CrB-type nickel monoboride (+1.5% shear strain between [010] and [100]) was studied in DFT-r2SCAN, where its lowest zone-centre optic mode frequency (negative when imaginary) equals 204.3 cm^-1.

CsCuO (space group Cmcm, no. 63) was studied in SCAN, where its calculated direct gap E<sub>g</sub>,dir equals 1.497 eV.

MnCo (space group Pmma, no. 51) (+0.5% biaxial strain in the (001) plane) was studied in PET-OMat-S (machine-learned potential), where its volume equals 10.5 Å^3/atom.

Within DFT-r2SCAN, ordered Ta<sub>0.5</sub>Nb<sub>0.5</sub>WMo<sub>4</sub> (space group P-1, no. 2) (-1.2% biaxial strain in the (100) plane) (remark: without LO-TO splitting) is found to have a highest Γ-point phonon frequency of 283 cm^-1.

Within HSE12, BaSrSi (space group F-43m, no. 216) is found to have an electron effective mass of 0.96 m₀.

Ga<sub>5</sub>BP<sub>6</sub> (space group Pmm2, no. 25) was studied in DFT-PBEsol, where its lowest zone-centre optic mode frequency (negative when imaginary) equals 77.62 cm^-1.

Within r2SCAN50+SOC, TiSiO<sub>4</sub> (titanium orthosilicate) (space group C222<sub>1</sub>, no. 20) is found to have a calculated bandgap of 9.53 eV.

Within GFN1-xTB (tight binding), TiRh7 (space group Fm-3m) is found to have a volume of 14.2 Å^3/atom.

Within HSEsol, ZrNbRe₂ (space group P4/mmm, #123) (+3.38% [100]/[001] shear strain) is found to have a calculated bandgap of 0.00 eV.

LaCdAsO (space group P4/nmm, no. 129) (on the lattice of LaZnAsO) was studied in DFT (LDA), where its lowest zone-centre optic mode frequency (negative when imaginary) equals 76.09 cm^-1.

zinc-blende CdTe (space group F-43m) (+1% uniaxial strain along [001]) was studied in DFT-r2SCAN (remark: without LO-TO splitting), where its highest Γ-point phonon frequency equals 137 cm^-1. Measurements on unstrained CdTe (F-43m) find a highest zone-centre phonon of 141 cm⁻¹ (Raman scattering).

TiMoP<sub>2</sub> (space group P-3m1, no. 164) was studied in HISS, where its lowest zone-centre optic mode frequency (negative when imaginary) equals 235.1 cm^-1.

TaAu<sub>2</sub> (space group P2<sub>1</sub>/m, no. 11) was studied in DFT-HSE06, where its calculated bandgap equals 0.00 eV.

GeSb2Te4 (space group R3m) (+3% uniaxial strain along [11-20]) was studied in DFT (LDA) (remark: without LO-TO splitting), where its highest Γ-point phonon frequency equals 180 cm^-1. When GeSb2Te4 (alloy, R-3m) is measured, the highest zone-centre phonon is 172.5 cm⁻¹ (film, Raman scattering at 633 nm).

orthorhombic tridymite (SiO2) (space group C2221) was studied in DFT-PBEsol, where its volume equals 15.3 Å^3/atom. Measurements on it find a volume of 15.08 Å³/atom (diffraction).

Within DFT-PBEsol, BaRh2GeAs (space group I4mm) (+3% biaxial strain in the (001) plane) (remark: without LO-TO splitting) is found to have a highest Γ-point phonon frequency of 241 cm^-1.